First-principles data

1. tetragonal PbAu2Ca2 in P4/mbm, no. 127: PET-OMAD-S (machine-learned potential) volume 24.1 Å³/atom; vs measured: volume 24.72 Å³/atom (293 K, diffraction)
2. trigonal MoWS2Te2 in P3m1, no. 156, P substitutional on S (next to 3 W), 25% P: PBE+rVV10L (remark: doubtful) total spin moment per cell 0.001 μB, largest atomic spin magnetic moment 0.000 μB
3. ε-GaTe, 2D sheet, 1 layer: optB86b-vdW E_vac − E_CBM 3.92 eV
4. trigonal MoTiCN in P3m1, no. 156, W substitutional on Mo, 1 in 9: DFT-r2SCAN (remark: doubtful: the cells may differ in a second way, such as a distortion that only some of them made, so their differences needn't come from the stated change) substitution energy 0.09 eV
5. Ti5SiN8 in I-4, Sb substituting for Ti (site 1 of 2), 1 in 10: DFT-r2SCAN (remark: doubtful) ⟨d_NN⟩ (dopant site, 4-fold coordination) 1.973 angstrom
6. hexagonal AlTi2N in P6_3/mmc, no. 194, neutral Al on the Ti site, 32-atom cell, from the pure elements: MACE-MPA-0 (machine-learned potential) E_form 1.66 eV
7. zabuyelite (Li2CO3) in C2/c, (001) surface, 8.7 Å film: DFT-PBE E_vac − E_VBM 6.02 eV
8. orthorhombic Pt3Sc2Si2 in Pbam, no. 55: DFT-r2SCAN volume 16.0 Å³/atom; vs measured: volume 15.87 Å³/atom (298 K, diffraction)
9. alpha-quartz SiO2 in P3_121, no. 152, (0001) surface, 9.2 Å film: PBE+D3 (remark: doubtful: it includes the strain energy of another functional's geometry) surface energy 2.24 J m⁻²; vs measured: SiO2 (quartz, P3121): mean surface energy 0.78 J/m² (powder)
10. In5GaAs5Sb in P3m1, neutral Ga-on-In antisite (site 5 of 5), 48-atom cell, from the pure elements: SevenNet-l3i5 (machine-learned potential) E_form -0.09 eV
11. monoclinic V2SbTeS in P2_1/m, no. 11, (010) surface, 8.3 Å film: DFT-PBEsol surface energy 1.10 J m⁻²
12. rutile HfO2, (100) surface, 12.1 Å film: DFT (LDA) calculated minimum direct band gap 3.990 eV; vs measured: bulk HfO2 (phase not stated): smallest direct gap 5.9 eV
13. orthorhombic CrCoS2Br2 in Pmm2, no. 25: rev-vdW-DF2 largest atomic spin magnetic moment 2.765 μB
14. monoclinic NbGaO4 in C2/m, no. 12, (100) surface, 11.9 Å film: DFT (LDA) (remark: doubtful: it includes the strain energy of another functional's geometry) surface energy 1.44 J m⁻²
15. rhombohedral CdCl2 in R-3m, no. 166: PET-OMat-S+D3(BJ) (machine-learned potential) volume 25.2 Å³/atom; vs measured: volume 24.94 Å³/atom (diffraction)
16. WMo3S8 in P-6m2, neutral W vacancy, 48-atom cell, from the pure elements: PBE+D3(BJ) E_form 6.43 eV
17. trigonal AlGaInP3 in P3m1, no. 156, Si substitutional on P (next to 1 Ga and 3 In), 1 in 12: SCAN (remark: doubtful: the moment doesn't fit the electron count, so bands are partly filled on this k-mesh) total spin moment per cell 0.559 μB, largest atomic spin magnetic moment 0.097 μB
18. tetragonal CuYAsP in P4/nmm, no. 129, Pb substitutional on As, 12.5% Pb: DFT-PBEsol unit-cell parameter a 3.812 angstrom, c lattice constant 9.645 angstrom, ⟨d_NN⟩ (dopant site, 8-fold coordination) 2.939 angstrom, ΔV/V (per-atom volumes) 1.931 %
19. w-BN, (11-20) surface, 7.6 Å film: DFT-PBEsol surface energy 2.56 J m⁻²
20. orthorhombic SnAg2BaSe4 in I222, no. 23, (010) surface, 3.7 Å film: PET-OMAD-S (machine-learned potential) surface energy 0.25 J m⁻²
21. orthorhombic RbCsO2 in Pmmn, no. 59: MACE-MPA-0 (machine-learned potential) volume 25.9 Å³/atom
22. orthorhombic ZrHf3N4 in Imm2, no. 44, (100) surface, 4.7 Å film: DFT-PBE (remark: doubtful: it includes the strain energy of another functional's geometry) surface energy 2.73 J m⁻²
23. ZnTiAs2S8 in C2, sheet, 1 layer: DFT-r2SCAN (remark: doubtful: it includes the strain energy of another functional's geometry) ΔE_f -0.47 eV per atom
24. orthorhombic MnS in Cmc2_1, no. 36: r²SCAN+rVV10 calculated widest DOS gap near the Fermi level E_F 2.370 eV, calculated electronic gap between occupied and empty levels 2.370 eV
25. Ga6P5As in P3m1: PBE+D3(BJ) calculated widest DOS gap near the Fermi level E_F 0.926 eV, calculated electronic gap between occupied and empty levels 0.926 eV
26. cubic ZrOS, N substitutional on O, 1 in 8: DFT (LDA) (remark: doubtful) total spin moment per cell 0.402 μB, largest atomic spin magnetic moment 0.051 μB
27. monoclinic Cu2Na2TeO6 in C2/m, no. 12: DFT-PBEsol calculated widest DOS gap near the Fermi level E_F 0.734 eV, calculated electronic gap between occupied and empty levels 0.734 eV
28. rhombohedral Ga2TeSe in R3m, no. 160, 2D sheet, 1 layer: HSE06@PBE (remark: doubtful) E_vac − E_CBM 3.87 eV
29. rhombohedral Al4Ag3 in R3m, no. 160, (11-20) surface, 4.4 Å film: DFT-PBE density of electronic states g(E) within roughly 0.2 eV on either side of the Fermi level 0.371 states/eV per atom
30. trigonal Ga2Co6NbHfTa2 in P3m1, no. 156: AM05 ΔE_f -0.37 eV per atom
31. monoclinic Si4Ge3Sn in Cm, no. 8: GFN1-xTB (tight binding) density of electronic states g(E) within roughly 0.4 eV on either side of the Fermi level 0.115 states/eV per atom
32. rock-salt AgCl in Fm-3m, no. 225: PBE+D3 calculated widest DOS gap near the Fermi level E_F 1.128 eV, calculated electronic gap between occupied and empty levels 1.128 eV; vs measured: band gap 3.2 eV (rock-salt, 300 K, indirect)